DFT results

With RPA@r²SCAN, we obtain for Pt2CuIn (I4/mmm) a heat of formation of -0.46 eV atom⁻¹.
With M08-HX, we obtain for B1 yttrium nitride (+3.6% shear strain between [001] and [110]) a computed lowest direct bandgap of 3.846 eV. Experiment gives unstrained YN (Fm-3m) a smallest direct gap of 1.45 eV (powder, optical absorption edge).
Calculations on GaSbTi₆ (Pm-3) with DFT (PBEsol) yield a lowest optical-branch frequency at the BZ center (negative for an imaginary mode) of 114.2 cm-1.
With HISS+SOC, we obtain for AuSnY (P6₃mc) a computed energy gap of 0.00 eV.
Calculations on Mo₂Ti₂Zr (R-3m) with EAM (force field) yield a lowest optical-branch frequency at the BZ center (negative for an imaginary mode) of 141.7 cm-1.
With r²SCAN+rVV10, we obtain for Mo₂Te₈TiW (Pmm2) (at 0.5 GPa) (remark: without LO-TO splitting) a highest-frequency Γ mode without LO–TO splitting of 286 cm-1.
Calculations on Zn₃Zr (P6₃/mmc) with DFT (r2SCAN) yield a ρ_ab (phonon-limited, 300 K) of 31.80 μΩ·cm, a phonon-limited resistivity along the c axis at room temperature of 35.70 μΩ·cm, a λ_e-ph of 0.467 and an electronic mean free path at room temperature of 5.314 nm.
With DFT (PBEsol), we obtain for magnesium boron nitride (Mg₃BN₃) (P4/mmm) a computed lowest direct bandgap of 0.405 eV.
With rVV10, we obtain for 2H-tungsten ditelluride (-0.8% uniaxial strain along [0001]) a lowest optical-branch frequency at the BZ center (negative for an imaginary mode) of 22.16 cm-1.
Calculations on GaH₁₂NSi₃ (R3m) with PET-MAD-S 1.6+D3(BJ) (machine-learned potential) yield a lowest optical-branch frequency at the BZ center (negative for an imaginary mode) of -163.2 cm-1.
With PET-OMat-S (machine-learned potential), we obtain for AsCu₃S₄ (P-43m) (-2% uniaxial strain along [110]) a lowest optical-branch frequency at the BZ center (negative for an imaginary mode) of 73.13 cm-1.
Calculations on ordered K₀.₅Na₀.₅PbBr₃ (R3) (+1.6% uniaxial strain along [1-100]) with r²SCAN+rVV10 yield a computed lowest direct bandgap of 3.223 eV.
Calculations on Al₅Ga₂P₄Sb₃ (R3m) (+4.5% biaxial strain in the (11-20) plane) with SevenNet-l3i5 (machine-learned potential) (remark: without LO-TO splitting) yield a highest-frequency Γ mode without LO–TO splitting of 369 cm-1.
With DFT (PBEsol), we obtain for Hg₂Te₃Zn (I2₁2₁2₁) (remark: doubtful: the cell and its end members may not have kept one structure) a ZnTe–HgTe mixing energy (P6422 endmembers as reference) of 8.912 meV/atom.
With HSE06+D3, we obtain for SbSeCl (C2/m) (+2% biaxial strain in the (100) plane) a computed lowest direct bandgap of 1.967 eV.
With HSEsol+SOC, we obtain for ordered Ga₀.₅Al₀.₂₅In₀.₂₅As₀.₇₅Sb₀.₂₅ (Cm) (+1% biaxial strain in the (100) plane) an atomic volume of 25.4 Å3/atom.
Calculations on chalcopyrite CuGaS2 (I-42d) with HISS+SOC (remark: without LO-TO splitting) yield a highest-frequency Γ mode without LO–TO splitting of 381 cm-1. When it is measured, the highest zone-centre phonon is 372 cm⁻¹ (chalcopyrite, Raman spectroscopy).
With LAK, we obtain for sulfur dioxide (SO₂) (P2₁) (at 1.5 GPa) a computed energy gap of 2.78 eV.
With PET-OMAD-S (machine-learned potential), we obtain for CsI₆ScSr (P312) a bulk elastic modulus of 9 GPa.
With DFT-LDA, we obtain for LaO₂SbY (I4mm) (remark: doubtful: it includes the strain energy of another functional's geometry) a heat of formation of -2.96 eV atom⁻¹.
With DFT (PBEsol), we obtain for AsMo₆Si (Pm-3) a polycrystalline Poisson's ratio ν (Hill average) of 0.297, a longitudinal sound velocity v_l (polycrystalline) of 6.639 km/s, a transverse acoustic velocity v_T in polycrystalline form of 3.568 km/s and a Debye temperature Θ_D from the average sound velocity of 485.7 K.
Calculations on La₂PdSi₃ (Pmm2) with DFT (PBEsol) yield a DOS within ~0.2 eV of E_F of 0.420 states/eV per atom, a shear modulus (VRH average) of 53.26 GPa, a Hill-averaged Young's modulus of 135.1 GPa, a polycrystalline Poisson's ratio ν (Hill average) of 0.268, a longitudinal sound velocity v_l (polycrystalline) of 5.253 km/s and a transverse acoustic velocity v_T in polycrystalline form of 2.955 km/s.
Calculations on BrCl₂Rb (R-3m) with hybrid DFT (HSE06) yield an atomic volume of 32.2 Å3/atom.
With DFT-LDA, we obtain for Sc2Te (I4/mmm) (+3% biaxial strain in the (001) plane, other dimensions held) a DOS within ~0.2 eV of E_F of 1.014 states/eV per atom, an E_strain of 21.30 meV/atom and a mean in-plane stress σ_∥ (positive = tensile) of 4.811 GPa.
With PET-OMat-S (machine-learned potential), we obtain for ZnSiAs2 (R3m) (at 1.5 GPa) a lowest optical-branch frequency at the BZ center (negative for an imaginary mode) of 56.88 cm-1.
With optB88-vdW, we obtain for S₃SeTiV (Cm) a DOS within ~0.2 eV of E_F of 0.489 states/eV per atom, a spin polarization near the Fermi level of 67.44 % and a maximum site-projected spin moment of 0.973 μB.
With MS0, we obtain for TiAuCl6 (P-1) a DOS within ~0.2 eV of E_F of 0.146 states/eV per atom, a spin polarization near the Fermi level of 11.35 % and a maximum site-projected spin moment of 0.364 μB.
Calculations on HgP₂ (Pna2₁) with DFT (PBEsol) yield a transverse acoustic velocity v_T in polycrystalline form of 2.244 km/s and a Debye temperature Θ_D from the average sound velocity of 263.4 K.
Calculations on Au₂SrYZn₂ (P-3m1) with PET-OMat-S (machine-learned potential) (remark: without LO-TO splitting) yield a highest-frequency Γ mode without LO–TO splitting of 166 cm-1.
With TM, we obtain for BaCa₂OP₂Sr (I4mm) (+1% uniaxial strain along [001]) an atomic volume of 24.6 Å3/atom.
Calculations on HfN₆TiZr₄ (P4mm) with OFR2 (remark: doubtful: it includes the strain energy of another functional's geometry) yield a heat of formation of -1.96 eV atom⁻¹.
Calculations on NiRhTa (P6₃/mmc) with hybrid DFT (HSE06) yield a shear modulus (VRH average) of 94.77 GPa, a Hill-averaged Young's modulus of 254.2 GPa, an elastic stiffness constant C11 of 424.8 GPa, an elastic stiffness constant C12 of 262.7 GPa, an elastic stiffness constant C13 of 132.2 GPa and an elastic stiffness constant C33 of 495.4 GPa.